First-principles data

crystal  space group  functional  result  experiment
Ca3Mg4Ge4  Immm  r2SCAN  shear modulus 41.5 GPa; Young's modulus 98.5 GPa; Poisson ratio 0.19; density 3.43 g/cm³; hydrostatic bulk modulus 52.5 GPa; universal anisotropy index 0.37  -
KPbBiCl6  P-31c  r2SCAN+rVV10  nearest neighbours (Bi–Cl) 2.72 Å; nearest neighbours (Pb–Cl) 2.89 Å; nearest neighbours (K–Cl) 3.10 Å  -
Co6Ni5Pt  Immm  r2SCAN  nearest neighbours (Co–Co) 2.42 Å; nearest neighbours (Co–Ni) 2.43 Å; nearest neighbours (Ni–Ni) 2.43 Å; nearest neighbours (Ni–Pt) 2.52 Å  -
GdMnB4  Pbam  r2SCAN  volume 9.8 Å³ per atom  volume = 9.87 Å³/atom (diffraction)
C4H12AgCsN2O8S4  C2/c  r2SCAN+rVV10  electron mass (along b) 0.78 m_e; electron mass (along c) 0.91 m_e; electron mass (normal to the bc plane) 1.1 m_e  -
Cr2P  Pnma  r2SCAN  volume 12.8 Å³ per atom  Cr2P (Imm2): volume = 12.10 Å³/atom (diffraction)
α-tungsten diphosphide  -  HSE06  calculated band gap 0.00 eV  WP2 (Cmc21): band gap = 0 eV (a metal, no gap)
MnSb2O6  P-31m  r2SCAN+U  sizes of spin moments (with spin-orbit coupling, Mn) 4.36 μB  -
Sc5Ni4Ag  P4/mmm  r2SCAN  absorption of a small sphere in water (400 to 700 nm) 21 μm²/μm³; absorption of a small sphere in water (700 to 1350 nm) 9.5 μm²/μm³  -
SrCoGe2  Cmcm  r2SCAN  nearest neighbours (Co–Ge) 2.42 Å; nearest neighbours (Sr–Ge) 3.16 Å  -
Y3CuAl3Ge2  P-62m  r2SCAN  resistivity times mean free path along worst axis 27.6 ×10⁻¹⁶ Ω m²  -
Rb4LiPa3S8  R-3m  r2SCAN+rVV10  formation energy -1.73 eV per atom  -